Computed values

compound  space group  theory  result  experimental value
cubic SnRb2Br6  -  HSE06+D3  cell parameter a 10.517 Å  a = 10.6 Å (J1_1 (K2PtCl6 type), diffraction)
V3BiPb3O12  Cc, #9  optB88-vdW  cell parameter a 10.820 Å; lattice parameter b 15.294 Å; unit-cell edge length c 9.366 Å; β 125.28 deg  -
roquesite (InCuS2)  -  DFT (PBE)  volume per atom 22 Å³/atom  volume = 21.22 Å³/atom (diffraction)
Ba3GeS5  Pnma  vdW-DF2  volume per atom 30 Å³/atom  volume = 27.49 Å³/atom (296 K, diffraction)
alpha-BeO  -  revTPSS  volume per atom 7 Å³/atom  volume = 6.90 Å³/atom (diffraction)
AlB2-type NbB2  -  DFT (PBE)  cell parameter a 3.109 Å; unit-cell edge length c 3.326 Å  a = 3.086 Å (hexagonal)
HgCl  I4/mmm  LAK  ΔE_f -0.7 eV atom⁻¹  formation enthalpy = -0.6864 eV/atom (calomel, 298.15 K)
Pb2RbBr5  I4/mcm, #140  PBE+D3  calculated band-gap energy 3.0 eV  optical gap = 3.51 eV (tetragonal layered, powder, optical absorption spectroscopy)
tetragonal Na3SbS4  P-421c, #114  DFT (PBE)  ΔE_f -0.8 eV atom⁻¹  -
rocksalt YbSe  Fm-3m, #225  HSE06+D3  shear modulus (isotropic average) 42.1 GPa; effective isotropic Young modulus Y 101 GPa; ν_iso 0.199; second-order elastic constant C11 150 GPa; second-order elastic constant C12 9.0 GPa; second-order elastic constant C13 9.0 GPa  -
Ru2USi2  I4/mmm, #139  B3LYP  cell parameter a 4.221 Å; unit-cell edge length c 9.653 Å  a = 4.121 Å (ThCr2Si2 type)
rocksalt CaS  -  hybrid DFT (HSE06)  calculated minimum direct band gap 4.33 eV  smallest direct gap = 5.34 eV (NaCl type, single crystal, 2 K, direct gap at X point)